Computed values

When TaThO₄Cl in P2₁/m is calculated with r2SCAN meta-GGA, the mass density is 7.60 g cm⁻³, the energy relative to the most stable decomposition products is 31 meV/atom and the E_coh per atom is 7.10 eV atom⁻¹.

When In₂GeTe₄ in R-3m is calculated with r2SCAN+rVV10, the mass density is 6.41 g cm⁻³, the energy relative to the most stable decomposition products is 53 meV/atom, the E_coh per atom is 3.04 eV atom⁻¹ and the electronic DOS g(EF) is 0.19 per eV per atom.

When indium orthoniobate (InNbO₄) in P2/c is calculated with DD-r2SCANH with spin-orbit coupling, the DD-r²SCANH direct–fundamental gap difference Eg,dir − Eg is 0.11 eV.

When AuCu₄Sc in F-43m is calculated with r2SCAN meta-GGA, the mass density is 10.00 g cm⁻³, the energy relative to the most stable decomposition products is -26 meV/atom, the E_coh per atom is 4.17 eV atom⁻¹ and the electronic DOS g(EF) is 0.54 per eV per atom.

We ran r2SCAN meta-GGA on Re₄AsP₃ in R3 and found that its net spin moment is 0.00 μB per atom.

We ran r2SCAN+rVV10 on Ho₅O₅Br₃Cl₂ in P4/n and found that its mass density is 6.55 g cm⁻³ and its energy relative to the most stable decomposition products is 30 meV/atom.

When CuNi4O5 in I4/m is calculated with GGA-PBE, the mass density is 6.70 g cm⁻³ and the E_coh per atom is 4.34 eV atom⁻¹.

When TiMnO₄ in I4₁md is calculated with PBE+U, the heat of formation is -2.51 eV atom⁻¹.

We ran r2SCAN0 on LuAlF6 in R-3 and found that its calculated VBM–CBM gap is 10.95 eV.

We ran r2SCAN meta-GGA on Co₅Ce₂P₃ in P-4m2 (remark: the magnetic order is undecided) and found that its net spin moment is 0.16 μB per atom.

When SnRb4O4 (P-1) is measured, the volume is 22.45 Å³/atom (293 K, diffraction). When SnRb₄O₄ in P-42₁c is calculated with GGA-PBE, the volume per atom is 23.8 A^3/atom.

We ran r2SCAN+U on VOsF₆ in R-3 and found that its site magnetic moment (max.) is 2.01 μB, its volume magnetization μ0M is 0.11 T and its absolute spin polarisation at the Fermi level is 100 %.

We ran r2SCAN meta-GGA on BiKCs₂Br₆ in P-3m1 and found that its clamped-ion permittivity ε∞ computed with the r2SCAN functional is 3.00.

When TaW2N3 in P4/mmm is calculated with r2SCAN meta-GGA, the shear modulus is 216 GPa and the Young's modulus is 537 GPa.

We ran r2SCANh on TiBeLu₂O₆ in Pc and found that its calculated VBM–CBM gap is 4.73 eV.

We ran r2SCAN meta-GGA on CrVB₈ in P2/m and found that its net spin moment is 0.00 μB per atom.

When Mg₃CuO₄ in C2/m is calculated with r2SCAN meta-GGA, the site magnetic moment (max.) is 0.67 μB, the volume magnetization μ0M is 0.00 T and the E(lowest non-FM order) − E(FM) is -7 meV per magnetic atom.

When VCr₂O₆ in Cm is calculated with HSE06 hybrid DFT, the HSE06 band gap is 0.73 eV.

When Fe7C3 in P63mc is calculated with r2SCAN meta-GGA, the net spin moment is 1.49 μB per atom.

When Tl3CuF6 in C2/m is calculated with r2SCAN meta-GGA, the heat of formation is -1.89 eV atom⁻¹.

When ZrSc₃Si₈ in Pmm2 is calculated with r2SCAN meta-GGA, the heat of formation is -0.55 eV atom⁻¹.

We ran r2SCAN meta-GGA on Fe₃Ni₃O₈ in R-3m and found that its heat of formation is -1.47 eV atom⁻¹.

When full-Heusler PbPd₂Sc is calculated with GGA-PBE, the net spin moment is 0.00 μB per atom.

We ran r2SCAN meta-GGA on Fe₂CeAsN in Cmcm and found that its heat of formation is -0.81 eV atom⁻¹.